Computed values

r2SCAN+U gives BiMnO(PO4) (P-1) a largest spin moment within a sphere of 4.21 μB.
r²SCAN predicts that TaNb4W4 (I4/mmm) has a volume of 17 Å³/atom.
r²SCAN gives Mg16AgZn12 (Cm) an energy of formation of -0.1 eV/atom.
r2SCAN+rVV10 gives CuGe2Se4 (P-42m) a states at the Fermi level of 0.34 per eV per atom.
r²SCAN gives YMgZn11 (C2/m) a width of hyperbolic range of 0.00 eV and a mean interband ε2 from 800 to 2500 nm of 50.
r2SCAN+U predicts that AgCoPaO4 (Imma) has a net moment of 0.0 μB/atom.
HSE gives Cu3S2 (P-421m) a sizes of the largest moments within atomic spheres (Cu) of 0.21 μB and a sizes of the largest moments within atomic spheres (S) of 0.18 μB.
r2SCAN+rVV10 shifted to the HSE06 gap gives AuIn5Se8 (P-42m) a refractive index at long wavelengths of 2.82, an electronic permittivity of 7.94, a refractive index at 589 nm of 3.00, a birefringence at long wavelengths of 0.048, a birefringence at 589 nm of 0.140 and an onset of direct absorption at 1 per μm of 1.02 eV.
r²SCAN predicts that FeB (Cmcm) has a log moment slope with log volume of 1.17 and a hydrostatic bulk modulus of 258 GPa. In experiments on FeB (Pnma), the bulk modulus is 248 GPa (powder, X-ray diffraction in a diamond anvil cell to 24 GPa).
r2SCAN+SOC gives MgSc2SnO6 (R3) a valence spin splitting of 18 meV and a conduction spin splitting of 0.00 meV.
r²SCAN predicts that YMgNiPd (F-43m) has a permittivity at 633 nm (ε1) of -8.5 and a permittivity at 633 nm (ε2) of 9.4.
r²SCAN gives Ba3Sr3PuO8 (R-3m) a site moments (Pu) of 3.57 μB.
r2SCAN+rVV10 predicts that Y4BiAs2 (Cmcm) has an energy of formation of -1.4 eV/atom.
r²SCAN gives skutterudite NiP3 a mean Bader charge (Ni) of 0.21 e and a mean Bader charge (P) of -0.07 e.
r²SCAN gives CaYCuS3 (Pnma) an energy above hull of 31 meV/atom, a cohesive energy of 5.03 eV/atom and a density of 4.03 g/cm³.
r²SCAN predicts that Ti6CrGa5 (Immm) has a states at the Fermi level of 0.53 per eV per atom.
r²SCAN predicts that VW2Cr (P4/mmm) has a unscreened plasma energy of free electrons of 6.19 eV, a lowest plasmon of 12.30 eV, a sunlight absorbed by an opaque piece of 36 %, a daylight through a 10 nm film of 15 %, a width of hyperbolic range of 0.00 eV and a mean interband ε2 from 800 to 2500 nm of 43.
r²SCAN gives ordered LaGa0.5Al1.5 (Fmmm) a colour CIELAB (L*) of 74, a colour CIELAB (a*) of 0.00, a colour CIELAB (b*) of -3 and a colour CIELAB (C*) of 3.
r²SCAN predicts that BiZrO4 (Cmmm) has a colour CIELAB (L*) of 49, a colour CIELAB (a*) of -5, a colour CIELAB (b*) of -7 and a colour CIELAB (C*) of 8.
r²SCAN gives LaYbS3 (Cmcm) a field gradient Vzz (La) of -6.99 ×10²¹ V/m², a field gradient's asymmetry (La) of 0.47, a quadrupole coupling size (La) of 34.8 MHz and a highest NQR line (La) of 7.29 MHz.
r2SCAN+rVV10 gives C14H11ClO2 (P-1) a volume of 10 Å³/atom.
r2SCAN+rVV10 gives Cs2HfBr4F2 (I4/mmm) a hole mass (in the ab plane) of 0.89 m_e.
r²SCAN gives Hf2NiPd (C2/m) a states at the Fermi level per eV per atom of its element (Hf 5d) of 0.68, a states at the Fermi level per eV per atom of its element (Ni 3d) of 0.23 and a states at the Fermi level per eV per atom of its element (Pd 4d) of 0.10.
r²SCAN predicts that CaLaIn2 (Fm-3m) has an interband ε2 (0.5 eV) of 14, an interband ε2 (0.75 eV) of 18, an interband ε2 (1 eV) of 17, an interband ε2 (1.25 eV) of 25, an interband ε2 (1.5 eV) of 22 and an interband ε2 (2 eV) of 29.
r²SCAN gives Y2MgPd3 (P-3m1) a states at the Fermi level of 0.48 per eV per atom.
r2SCAN shifted to the HSE06 gap gives ordered Cd0.5Zn0.5S (Pmc21) a theoretical onset above band gap of 0.08 eV, an onset of direct absorption at 10 per μm of 3.99 eV, a direct absorption at 589 nm of 0.00 per μm and an efficiency of an ideal solar cell 0.5 μm thick by direct absorption of 8.8 %.
r²SCAN gives Ba2LuO4 (I4/mmm) a mean Bader charge (Ba) of 1.55 e, a mean Bader charge (Lu) of 2.19 e and a mean Bader charge (O) of -1.32 e.
r2SCAN+rVV10 gives RbNb2PSe10 (Pc) a field gradient Vzz (Rb) of 3.02 ×10²¹ V/m², a field gradient's asymmetry (Rb) of 0.59, a quadrupole coupling size (Rb) of 9.75 MHz, a highest NQR line (Rb) of 5.15 MHz, a field gradient Vzz (P) of -1.73 ×10²¹ V/m² and a field gradient's asymmetry (P) of 0.81.
r²SCAN predicts that La8Au2Ga (C2/m) has a states at the Fermi level of 0.86 per eV per atom.
r²SCAN predicts that ZrNb2As (Cmcm) has a shear modulus of 85.3 GPa, a Young's modulus of 218 GPa, a Poisson ratio of 0.28, a density of 7.84 g/cm³, a hydrostatic bulk modulus of 162 GPa and a universal anisotropy index of 0.06.
r²SCAN gives Rb2TlAcF8 (P2/m) a mean electron mass of 1.10 m_e.
r²SCAN predicts that Zr3Ti2Zn3 (Immm) has a states at the Fermi level of 0.57 per eV per atom.